Computed values

* SnTiO3 in R-3: PW91 theoretical band gap E<sub>g</sub> 1.59 eV [lab value: band gap = 1.82 eV (powder, diffuse reflectance)]
* rhombohedral ordered Cd<sub>0.5</sub>Zn<sub>0.5</sub>SnO<sub>3</sub> in R3, #146, ε<sub>biax</sub> = +0.5% in the (0001) plane: DFT (PBEsol) lattice strain Δd/d<sub>0</sub> of the (0001) planes -0.503 %
* rhombohedral ZrSiC<sub>2</sub> in R3m, #160, +2.25% strain along the [0001] axis, no transverse cell relaxation: DFT (PBEsol) lowest optical phonon frequency at Γ (imaginary shown as negative) 131.1 cm-1
* trigonal BaCa<sub>2</sub>As<sub>2</sub> in P-3m1, #164: DFT (PBEsol) formation energy from the elements -1.16 eV atom⁻¹
* rhombohedral Na<sub>2</sub>BiSbO<sub>6</sub> in R3, #146, ε<sub>biax</sub> = +1% in the (0001) plane: DFT (PBE) atomic volume 14.6 Å³/atom
* cubic MoAg in Pm-3m, #221: EAM (force field) (remark: doubtful: the cell is unstable against strain in DFT) longitudinal acoustic velocity (polycrystalline average) 5.602 km/s, transverse elastic wave velocity in the polycrystal 2.764 km/s, Debye characteristic temperature from elastic data 363.4 K
* orthorhombic ordered Sc<sub>0.5</sub>In<sub>0.5</sub>N in Pna2<sub>1</sub>, #33: DFT-LDA CBM effective mass 0.50 m_e
* monoclinic Pt<sub>4</sub>Pd in C2/m, #12, ε<sub>biax</sub> = +1% in the (001) plane: DFT (PBEsol) unit-cell edge length a 9.262 Å, length of lattice vector b 2.791 Å, c lattice constant 6.742 Å, density 19.60 g cm⁻³, average nearest-neighbor distance 2.740 Å, shortest Pt nearest-neighbour distance 2.722 Å